uranium iron sulfide UFeS3 (Cmcm, orthorhombic) / SevenNet-0 (machine-learned potential) / heat of formation: -0.97 eV/atom
CHI3 (P6_3, hexagonal), at 8 GPa / TASK / hole effective mass (harmonic mean over directions): 0.479 m_0
MnTiHfPb3O9 (P3m1, trigonal) / DFT-LDA / net magnetization: 0.20 μB/atom
intermetallic Pd2NiIn (P4/mmm, tetragonal) / MS1 / average DOS within approximately ±0.2 eV of the Fermi level: 0.665 states/eV per atom / Fermi velocity averaged over the Fermi surface: 3.177 10⁵ m/s / spin polarization around the Fermi energy: -67.98 % / maximum site-projected spin moment: 0.776 μB
Fe3CuO (Pm-3m) / DFT-LDA / net magnetization: 1.27 μB/atom
intermetallic ScCrIr6 (P4/mmm, tetragonal) / DFT (PBEsol) / elastic modulus C33: 486.1 GPa / elastic modulus C44: 251.8 GPa / Hill-averaged Poisson ratio: 0.253 / longitudinal sound velocity vl (polycrystalline): 5.490 km/s / isotropic aggregate VS: 3.157 km/s / Debye temperature from elastic constants: 432.2 K
Y2Ga2Se (R-3m), -3% biaxial strain in the (0001) plane / DFT (r2SCAN) / V/N: 21.5 Å³ per atom
intermetallic TiPt2Al (P4/mmm, tetragonal), biaxial ε∥ = -2%, (001) plane / DFT (PBEsol) (remark: without LO-TO splitting) / highest phonon wavenumber at q = 0 (without LO–TO splitting): 359 cm⁻¹
intermetallic NbW6Al (P4/mmm, tetragonal) / MACE-MPA-0 (machine-learned potential) / modulus of rigidity (Hill average): 100.4 GPa / polycrystalline Young's modulus (Hill): 270.8 GPa / elastic modulus C11: 440.8 GPa / elastic modulus C12: 235.2 GPa / elastic modulus C13: 228.5 GPa / elastic modulus C33: 426.5 GPa
intermetallic Hf2Ir2Zn (P4/mbm, tetragonal) / DFT (PBEsol) / V/N: 17.6 Å³ per atom
ReSTe (P6_3mc, hexagonal) / optB88-vdW / V/N: 21.6 Å³ per atom; vs expt.: ReSTe (F-43m): volume 21.19 Å³/atom (diffraction)
rock-salt cadmium monoxide / optB88-vdW / average DOS within approximately ±0.2 eV of the Fermi level: 0.261 states/eV per atom / Fermi velocity averaged over the Fermi surface: 2.163 10⁵ m/s
AuSnSb (P213) / hybrid DFT (HSE06) / average DOS within approximately ±0.4 eV of the Fermi level: 0.273 states/eV per atom
Ga5N3P2 (R3m, rhombohedral), biaxial ε∥ = +3%, (0001) plane / DFT (r2SCAN) / (0001) out-of-plane strain: -1.324 %
intermetallic Ir2NiCu2Al5 (Cm, monoclinic), biaxial ε∥ = +1.5%, (010) plane / PET-OMAD-S (machine-learned potential) / V/N: 14.4 Å³ per atom
MgCu2SiSSe3 (Cm, monoclinic), at the lattice parameters of Cu2MnSiSSe3 / DFT (PBEsol) / strong optical absorption onset E_onset at 10 μm⁻¹: 2.222 eV / spectral reflectance at 589 nm: 30.36 % / n(589 nm): 3.415 / k (589 nm): 0.350 / n(193 nm): 2.320 / k (193 nm): 2.003
intermetallic Zr2FeNi9 (P4/mmm, tetragonal) / EAM (force field) / modulus of rigidity (Hill average): 47.71 GPa / polycrystalline Young's modulus (Hill): 128.8 GPa / elastic modulus C11: 191.6 GPa / elastic modulus C12: 95.50 GPa / elastic modulus C13: 136.8 GPa / elastic modulus C33: 163.7 GPa
platinum dinitride (Pa-3, cubic), (111)-plane biaxial strain: -1.5%, cell clamped out of plane / DFT-LDA / calculated VBM–CBM gap: 1.89 eV
NdOBiS2 (P4/nmm) / rev-vdW-DF2 / net magnetization: 0.59 μB/atom
antimonyl iodide (P4/nmm, tetragonal) / rev-vdW-DF2 / strong optical absorption onset E_onset at 10 μm⁻¹: 2.187 eV / spectral reflectance at 589 nm: 37.08 % / n(589 nm): 4.091 / k (589 nm): 0.295 / n(193 nm): 0.994 / k (193 nm): 1.346
ordered Ba0.25Sr0.75ZrO3 (P-42m, tetragonal) / WC / calculated VBM–CBM gap: 3.52 eV
intermetallic WFeNi6 (P4/mmm, tetragonal) / SCAN+rVV10 / net magnetization: 0.67 μB/atom
Au2GeO3 (Cc, monoclinic) / DFT (PBEsol) / me*: 0.70 m_0
c-trihafnium tetranitride, uniaxial strain ∥ [111]: +2.4%, transverse dimensions constant / MGGAC / me*: 0.42 m_0
intermetallic TiMnCo6 (P4/mmm, tetragonal), biaxial ε∥ = +0.5%, (001) plane / DFT (PBEsol) / V/N: 10.5 Å³ per atom
AlZnCo2Ir2Ti2 (P-4m2, tetragonal) / PBEsol+SOC / average DOS within approximately ±0.2 eV of the Fermi level: 0.415 states/eV per atom / maximum site-projected spin moment: 0.586 μB / maximum absolute local orbital moment: 0.008 μB
AlB2N3 (C2/m, monoclinic), at 1.5 GPa / revTPSS (remark: doubtful) / hole effective mass (harmonic mean over directions): 1.008 m_0
TeAsI (P2_1/m, monoclinic), biaxial ε∥ = +1.2%, (100) plane / GLLB-SC / calculated VBM–CBM gap: 1.43 eV
titanium zirconium carbide TiZr2C2 (Immm, orthorhombic) / hybrid DFT (HSE06) / V/N: 14.2 Å³ per atom
barium rhodium bismuth oxide BaRhBiO6 (P-31c, trigonal) / MACE-MPA-0 (machine-learned potential) / heat of formation: -1.43 eV/atom
intermetallic AlW8 (I4/mmm, tetragonal) / DFT (PBEsol) / V/N: 15.6 Å³ per atom
TaNbPd6 (P21/m), at 4 GPa / DFT (r2SCAN) / cell length a: 4.838 angstrom / b: 4.544 angstrom / unit cell dimension c: 10.95 angstrom / crystal density: 12.59 g/cc / average nearest-neighbour interatomic distance: 2.733 angstrom / min. Ta–1NN distance: 2.729 angstrom